Simulation summary

PBEsol predicts that Zr3Se4 [Cmmm, orthorhombic] has a volume of 21.5 Å³ per atom.
r²SCAN+D4 gives Ag2HgGeF8 [P2, monoclinic] a volume of 14.9 Å³ per atom.
r²SCAN gives CuBeP [P4/nmm] a volume of 12.5 Å³ per atom.
r²SCAN predicts that ZrGeTe [P4/nmm] has a volume of 23.9 Å³ per atom. In experiments on it, the volume is 21.42 Å³/atom (diffraction).
r²SCAN+rVV10 gives KIBr2 [P4/mmm] a volume of 39.1 Å³ per atom.
r²SCAN+rVV10 gives NdOs2Ir2B4 [P-4, tetragonal] a volume of 12.7 Å³ per atom.
r²SCAN+rVV10 predicts that LiScTeSe [P3m1, trigonal] has a volume of 25.2 Å³ per atom.
PBEsol gives Sr3Ca [Pm-3m, cubic] a volume of 48.9 Å³ per atom.